Task: estimate the PET-OMat-S (machine-learned potential) result for ThCr2Si2-type BaNi<sub>2</sub>As<sub>2</sub>.
Answer: volume per atom 20.3 A^3/atom

Task: estimate the PBE+D3(BJ) result for a two-dimensional crystal of 24H-CdI<sub>2</sub> (2-layer).
Answer: directional harmonic mean hole mass ⟨1/m<sub>h</sub>*⟩⁻¹ 0.631 m₀

Task: estimate the LDA result for a (0001) slab of C40 TaSi<sub>2</sub> (P6<sub>2</sub>22, no. 180) (8.7 Å slab).
Answer: mean NN distance 2.559 Å, slab thickness between the outermost nuclei 6.667 Å and minimum distance between any two atoms 2.510 Å

Task: estimate the RPBE result for Pd<sub>2</sub>Pt<sub>2</sub>GeSi<sub>3</sub> (Pm, no. 6) (remark: doubtful: it includes the strain energy of another functional's geometry).
Answer: energy of mixing ΔE<sub>mix</sub> (reference states: Pt<sub>4</sub>GeSi<sub>3</sub> and Pd<sub>4</sub>GeSi<sub>3</sub>, both in space group Pm) -7.563 meV/atom

Task: estimate the PBEsol result for a (11-20) slab of CuPt-ordered In<sub>0.5</sub>Ga<sub>0.5</sub>P (4.1 Å slab) (remark: doubtful: it includes the strain energy of another functional's geometry).
Answer: surface energy γ 0.59 J/m2

Task: estimate the PBE result for Pb2GeSi3C6 (P31m).
Answer: energy of mixing ΔE<sub>mix</sub> (reference states: GeSiC<sub>2</sub> and PbSiC<sub>2</sub>, both in space group P3m1) -2.366 meV/atom and directional harmonic mean hole mass ⟨1/m<sub>h</sub>*⟩⁻¹ 0.469 m₀

Q: What does PBEsol give for YHf<sub>2</sub>B<sub>6</sub> (R-3m, no. 166)?
A: The DOS within ~0.4 eV of E<sub>F</sub> is 0.172 states/eV per atom, the VRH shear modulus G is 224.7 GPa, the aggregate Young's modulus Y (VRH) is 508.5 GPa, the maximum zone-centre vibrational frequency of the computational cell is 790.6 cm-1, the energy of mixing ΔE<sub>mix</sub> (reference states: YB<sub>2</sub> and HfB<sub>2</sub>, both in space group P6/mmm) is 19.78 meV/atom and the Hill-averaged Poisson ratio is 0.132.

Task: estimate the PET-OMat-S (machine-learned potential) result for a two-dimensional crystal of 4H-NbSe<sub>2</sub> (P-6m2, no. 187) (layer number N = 1) (remark: doubtful: it includes the strain energy of another functional's geometry).
Answer: ΔH<sub>f</sub> -0.84 eV/atom

Q: What does PBEsol give for a (11-20) slab of CuAl<sub>3</sub> (R-3m, no. 166) (8.5 Å slab)?
A: The work function is 3.83 eV.

Q: What does rev-vdW-DF2 give for a neutral molybdenum-on-tellurium antisite defect in 2H-MoTe<sub>2</sub> (P6<sub>3</sub>/mmc, no. 194) (24-atom supercell at +1% (0001) epitaxial strain) (remark: doubtful)?
A: The total magnetization of the cell is 0.201 Bohr magnetons and the maximum site-projected spin moment is 0.079 Bohr magnetons.

Task: estimate the PBE+D3(BJ) result for Bi<sub>2</sub>Sb<sub>6</sub>SeS<sub>5</sub>Te<sub>6</sub> (Pm, no. 6).
Answer: directional harmonic mean hole mass ⟨1/m<sub>h</sub>*⟩⁻¹ 0.262 m₀ and energy of mixing ΔE<sub>mix</sub> (reference states: BiSb<sub>3</sub>Se<sub>3</sub>Te<sub>3</sub> and BiSb<sub>3</sub>S<sub>3</sub>Te<sub>3</sub>, both in space group R3m) -0.440 meV/atom

Task: estimate the PBEsol result for the (010) surface of β-Ag2Te (P21/c) (4.4 Å film).
Answer: ionization potential (IP) 4.24 eV

Q: What does r²SCAN+rVV10 give for ordered Ga<sub>0.5</sub>Al<sub>0.5</sub>Sb (Pm, no. 6)?
A: The theoretical widest band gap in the vicinity of the Fermi level is 0.767 eV and the theoretical E<sub>LUMO</sub> − E<sub>HOMO</sub> is 0.767 eV.

Q: What does PBEsol give for Zn<sub>4</sub>CdHgS<sub>6</sub> (Pm, no. 6)?
A: The ΔH<sub>f</sub> is -0.66 eV/atom.

In the lab, LaRu3B2 (P6/mmm) shows a volume of 13.63 Å³/atom (diffraction).
Q: What does PBEsol give for LaRu<sub>3</sub>B<sub>2</sub> (P6/mmm, no. 191)?
A: The volume per atom is 13.3 A^3/atom.

Task: estimate the PBEsol result for a (1 1 0) slab of rock-salt BaTe (Fm-3m, no. 225) (4.9 Å slab).
Answer: theoretical minimum direct band gap 2.387 eV

Task: estimate the r²SCAN result for a tellurium-for-sulfur substitution (next to 1 Cd and 3 Zn) in ordered Cd<sub>0.5</sub>Zn<sub>0.5</sub>S (P3m1, no. 156) (1-in-18 replacement).
Answer: energy of substitution 0.71 eV

Q: What does LDA give for a two-dimensional crystal of Ga<sub>4</sub>Te<sub>2</sub>SeS (Cm, no. 8) (layer number N = 1) (remark: doubtful: it includes the strain energy of another functional's geometry)?
A: The ΔH<sub>f</sub> is -0.42 eV/atom.

Task: estimate the LDA result for MgZnGe2O4 (Pm).
Answer: conduction-band effective mass 0.39 m₀

Task: estimate the PBE+D3(BJ) result for a sheet of NbSSe (R3m) (2 layers).
Answer: DOS within ~0.2 eV of E<sub>F</sub> 0.874 states/eV per atom

Task: estimate the PBEsol result for a (1 0 0) slab of Ni<sub>3</sub>Fe (I4/mmm, no. 139) (3.5 Å slab).
Answer: DOS within ~0.2 eV of E<sub>F</sub> 1.244 states/eV per atom, spin polarization around the Fermi energy -62.56 % and maximum site-projected spin moment 2.926 Bohr magnetons

Q: What does PET-OMat-S (machine-learned potential) give for a titanium-for-scandium substitution in ScNb<sub>3</sub>Re<sub>2</sub> (Cm, no. 8) (1-in-6 replacement)?
A: The energy of substitution is 0.34 eV.

In experiments on Rb2HgO2 (I4/mmm), the volume is 24.20 Å³/atom (diffraction).
Q: What does MACE-MPA-0 (machine-learned potential) give for Rb<sub>2</sub>HgO<sub>2</sub> (Fmmm, no. 69)?
A: The volume per atom is 25.7 A^3/atom.

Q: What does rigid-ion Morse (force field) give for SnGeTi2O8 (P3) (remark: doubtful: the cell and its end members may not have kept one structure)?
A: The energy of mixing ΔE<sub>mix</sub> (reference states: GeTiO<sub>4</sub> and SnTiO<sub>4</sub>, both in space group P312) is 12.97 meV/atom.